Simulation summary

compound	space group	case	functional	remark	result	experiment
Nb6IrRh	Pm-3	-	DFT-r2SCAN	-	density of states within about 0.4 eV of the Fermi level 0.746 states/eV per atom; shear modulus (Hill average) 102.8 GPa; Young's modulus (Hill average) 267.7 GPa; highest zone-centre vibration of the computed cell 302.9 cm⁻¹; energy of mixing from Nb3Rh and Nb3Ir in the Pm-3n structure 0.450 meV/atom; Poisson's ratio (Hill average) 0.302	-
Ca2AgIn	Fm-3m	-	SevenNet-0 (machine-learned potential)	-	shear modulus (Hill average) 13.73 GPa; Young's modulus (Hill average) 36.72 GPa; elastic constant C11 51.44 GPa; elastic constant C12 30.52 GPa; elastic constant C44 16.48 GPa; Poisson's ratio (Hill average) 0.337	-
Sr2CaMg6Sb6	P-31m	-	vdW-DF2	-	energy of formation -0.80 eV per atom	-
Be2PN3	Cmc2_1	-	HSE06+BSE	-	refractive index at 589 nm with excitons 2.166	-
CsPbSb	P6_3mc	-	DFT-PBEsol	-	elastic Debye temperature 126.0 K	-
V2AlC MAX phase	-	under uniaxial strain of -3% in the [11-20] direction	DFT-HSE06	-	density of states within about 0.2 eV of the Fermi level 0.390 states/eV per atom; energy relative to the unstrained cell 10.03 meV/atom; uniaxial stress, positive in tension -9.225 GPa	-
GaS	R3m	-	rev-vdW-DF2	-	volume 21.7 Å³ per atom	GaS (P63/mmc): volume 21.57 Å³/atom (diffraction)
Sr2Ir2AlSi	P4mm	(001) biaxial strain, ε = -3%	DFT-HSE06	without LO-TO splitting	top optical phonon 395 cm⁻¹	-
ZrVN2	P-6	-	WC	-	density of states within about 0.4 eV of the Fermi level 0.471 states/eV per atom	-
ZnIn2GeO6	R-3	-	DFT-PBEsol	doubtful: two programs disagree under PBEsol	hole mass (harmonic mean over directions) 1.593 m_e	-
YCoH6	R-3m	-	DFT-HSE06	-	calculated smallest direct gap 3.487 eV; hole mass (harmonic mean over directions) 0.330 m_e; shear modulus (Hill average) 56.73 GPa; Young's modulus (Hill average) 139.4 GPa; elastic constant C11 190.5 GPa; elastic constant C12 47.02 GPa	-
Zn3CoN	P4/mmm	under uniaxial strain of -1% in the [001] direction	DFT-PBEsol	-	volume 12.3 Å³ per atom	-
Sc4As3Te	Cmmm	-	DFT-HSE06	-	density of states within about 0.2 eV of the Fermi level 0.225 states/eV per atom	-
CaZn2SSe2	I-4m2	-	DFT-PBEsol	-	lowest optical phonon at the zone centre (negative if imaginary) 35.62 cm⁻¹; mean electronic relative permittivity 5.902; long-wavelength refractive index (mean over directions) 2.429	-
Si	Ia-3	-0.8% biaxial strain in the (001) plane	DFT-r2SCAN	-	energy relative to the unstrained cell 1.667 meV/atom; mean in-plane stress, positive in tension -1.838 GPa	-
AgZn2InS4	I-42m	-	AM05	-	volume 21.6 Å³ per atom	-
NaAg2TlCl6	R3	-	DFT-r2SCAN	-	energy of formation -1.03 eV per atom	-
MgCuP	P6_3mc	-	MS1	-	energy of formation -0.37 eV per atom	-
SrMgInZn	R3m	-	DFT-PBEsol	-	density of states within about 0.2 eV of the Fermi level 0.570 states/eV per atom; mean Fermi velocity 5.021 10⁵ m/s; shear modulus (Hill average) 19.55 GPa; Young's modulus (Hill average) 49.48 GPa; elastic constant C11 70.50 GPa; elastic constant C12 23.96 GPa	-
CSi3	Pmn2_1	-	DFT-r2SCAN	-	volume 14.5 Å³ per atom	-
RuAlCl6	R-3m	-	rVV10	not the ground state	volume 30.1 Å³ per atom	-
CdZn5S4Se2	P3m1	-	PBEsol+D3(BJ)	-	hole mass (harmonic mean over directions) 0.345 m_e	-
AgCuMgSnTe4	I-4	under uniaxial strain of -1% in the [001] direction	DFT (LDA)	-	energy relative to the unstrained cell 0.279 meV/atom; uniaxial stress, positive in tension -0.291 GPa	-
Cs2Rb6TeSe3	Fmm2	-	N12	-	mean electron mass 0.32 electron masses	-